Calculated properties

rhombohedral ordered BeS₀.₂Se₀.₈ [No. 160] by PBEsol -> formation energy per atom -0.86 eV per atom
monoclinic Ca₆S₅Se [No. 12], P = 6 GPa by HSE06 -> calculated lowest direct bandgap 3.829 eV
BN [F-43m] by PET-MAD-S 1.6 (machine-learned potential) -> V/N 5.9 Å³ per atom [measured: volume 5.91 Å³/atom (diffraction)]
monoclinic PbIn₂GeTe₂ [No. 8], under biaxial strain of +1% in the (001) plane by r2SCAN+rVV10 -> energy relative to the unstrained structure 1.585 meV atom⁻¹, average in-plane normal stress (+ tensile, − compressive) 0.729 GPa
rhombohedral MoCoF₆ [No. 148] by r²SCAN (remark: not the ground state; doubtful: the run may have ended in a false, metastable or unconverged electronic or spin state; without LO-TO splitting) -> maximum zone-center phonon frequency (no LO-TO splitting) 624 cm^-1
monoclinic Mg₆Ca₃SrBa₂ [No. 12] by PBEsol -> formation energy per atom -0.05 eV per atom
RbBrF2 [P63/mmc] by PBEsol -> V/N 27.0 Å³ per atom
tetragonal LaBaS₂F [No. 129], under biaxial strain of +0.5% in the (100) plane by optB86b-vdW -> calculated lowest direct bandgap 0.606 eV
GaInS2 [R3m] by HSE06 -> formation energy per atom -0.47 eV per atom
HfNi2As2 [P-3m1] by r²SCAN -> near-Fermi-level density of states (DOS, window half-width ≈ 0.2 eV) 0.546 states/eV per atom, free-carrier plasma energy averaged over all directions 4.941 eV, basal-plane Drude plasma energy ħω_p 4.884 eV, ħω_p,c 5.054 eV, ⟨ρλ⟩ (orientational average) 11.24 10⁻¹⁶ Ω m², in-plane ρλ product 11.31 10⁻¹⁶ Ω m²
trigonal Al₃CuNiCo [No. 156] by EAM (force field) -> C44 22.60 GPa, Poisson's ratio (Hill) 0.381, polycrystalline longitudinal sound velocity 4.618 km s⁻¹, polycrystalline shear wave velocity 2.022 km s⁻¹, Debye temperature Θ_D from the average sound velocity 286.6 K
monoclinic Te₅Se₃O₁₆ [No. 6] by MACE-MPA-0+D3(BJ) (machine-learned potential) (remark: doubtful: it relaxed to a cell whose proportions differ from the given one's by over 8%) -> maximum phonon frequency at Γ (simulation cell) 851.6 cm^-1, ΔH_mix relative to SeO₂ (P42/mbc) and TeO₂ (P42/mbc) -6.728 meV atom⁻¹